Simulation summary

Formula; Space group; Case; Theory; Remark; Result; lab value
RhBiSb; P21/c; -; DFT-r2SCAN; -; magnetization M 0.00 μB per atom; -
Mg18Zn8MnO27; R-3m, rhombohedral; -; DFT-r2SCAN; the magnetic order is undecided; magnetization M 0.09 μB per atom; -
NaLaPb2; P4/mmm; -; DFT-r2SCAN; -; volume per atom 29.7 A^3/atom; -
BaThN2; P63/mmc; -; the study of doping limits (r²SCAN, against HSE06's band edges); -; "E_C − E_F at the n-type doping limit -0.92 eV; p-type doping limit above the VBM 0.77 eV"; -
FeSi-type MnSi; -; -; r²SCAN, harmonic; -; "frequency of the lowest-lying optic mode at the Brillouin-zone centre (r²SCAN, imaginary taken as negative) 194 cm-1; r2SCAN wavenumber of the highest optical mode at Γ excluding the non-analytical term 447 cm-1; r2SCAN frequency of the softest cell-doubling mode (imaginary shown as negative) 135 cm-1; largest imaginary phonon frequency (r2SCAN, given as negative, 0 if none) 0 cm-1; maximum phonon frequency (r2SCAN) 447 cm-1; ⟨ω_ph⟩ (r2SCAN) 272 cm-1"; highest zone-centre phonon 452 cm⁻¹ (single crystal, 17 K, Raman scattering)
ZrGeTe4; Cmc2_1, orthorhombic; (010) surface; r²SCAN+D4; -; E_surf 0.15 J/m²; -
Ag2Al2TeSe3; C2, monoclinic; -; G0W0 with spin-orbit coupling; -; computed bandgap 2.42 eV; -
La3Si2; P4/mbm, tetragonal; -; r²SCAN+rVV10; the magnetic order is undecided; magnetization M 0.15 μB per atom; -
PbSi23Se48; C2, monoclinic; -; rev-vdW-DF2; -; "density ρ 3.83 g/cc; decomposition energy (negative if stable) 40 meV atom⁻¹"; -
Hg3TeS2; Cc, monoclinic; -; r²SCAN+rVV10; -; K_0 53 GPa; -
β-GaS; P6_3/mmc, hexagonal; -; DD-RSH-CAM with spin-orbit coupling; -; computed E_g^dir − E_g (DD-RSH-CAM) 0.41 eV; -
CeScO3; Pnma, orthorhombic; -; DFT-r2SCAN; -; volume per atom 13.1 A^3/atom; -
NaErF4; I41/amd; -; DFT-r2SCAN; 4f levels left out; computed bandgap 7.83 eV; -
Zr5NiSb9; P4/n, tetragonal; (130) surface, treated as non-magnetic; DFT-r2SCAN; -; work function φ 4.46 eV; -
alpha-Cs2MoO4; -; interstitial H atom; derived from the study of a defect (r²SCAN, against HSE06's band edges), and from the study of self-trapping (r²SCAN, with the carrier's self-interaction removed); -; energy cost of replacing a hole with a proton -1.57 eV; -
DyEr3; P63/mmc; -; DFT-r2SCAN; 4f moments left out; "largest atomic magnetic moment 0.36 μB; net magnetization 0.22 T; Fermi-level spin polarization magnitude 1 %; energy by which FM order is favored over the best competing order 5 meV per magnetic atom"; -
Ca3Hf2O7; Cmc21; -; DFT-r2SCAN; -; volume per atom 13.3 A^3/atom; -
NaPrTe2; R-3m, rhombohedral; -; r²SCAN+rVV10; -; volume per atom 33.5 A^3/atom; NaPrTe2 (Fd-3m): volume 33.19 Å³/atom (diffraction)
ErAl2Si2; P-3m1; -; DFT-PBEsol; -; volume per atom 19.3 A^3/atom; -
Zn2Mn2Nb2O9; P-3c1, trigonal; -; DFT-HSE06; -; "largest atomic magnetic moment 4.21 μB; net magnetization 0.00 T; energy by which FM order is favored over the best competing order -45 meV per magnetic atom"; -
Be15Ge16SbP32; P-4, tetragonal; -; DFT-HSE06; -; "density ρ 3.52 g/cc; decomposition energy (negative if stable) 59 meV atom⁻¹"; -
Ag16Cu8ReP7Se32; P1, triclinic; -; DFT-r2SCAN; -; "largest atomic magnetic moment 0.93 μB; net magnetization 0.00 T; energy by which FM order is favored over the best competing order -1 meV per magnetic atom"; -
Hf3MoZn2; Cmmm, orthorhombic; (132) surface; DFT-r2SCAN; -; E_surf 2.03 J/m²; -
MnTaO4; P-1, triclinic; neutral O vacancy, under oxygen-rich conditions; DFT-r2SCAN; -; formation energy 3.93 eV; -